DFT results

Formula  Symmetry  measured  Method  Volume [A^3/atom]
B19 AuTi  Pmma  AuTi (Pm-3m): volume = 17.23 Å³/atom (diffraction)  DFT-r2SCAN  16.9
AmMnOTe<sub>2</sub>  C2/m  -  DFT-r2SCAN  22.4
Ba<sub>3</sub>OS<sub>2</sub>  C2/c  -  r2SCAN+rVV10  30.2
CrGa<sub>2</sub>Ir  Fm-3m  -  DFT-r2SCAN  14.1
Br<sub>6</sub>CdInRb  P312  -  r2SCAN+rVV10  35.4
B2 NiAl  Pm-3m  volume = 11.96 Å³/atom (diffraction)  DFT-r2SCAN  11.7
AsHfS  Immm  -  DFT-r2SCAN  18.9
Cr23C6-type B<sub>6</sub>Ni<sub>23</sub>  -  volume = 10.74 Å³/atom (diffraction)  DFT-r2SCAN  9.5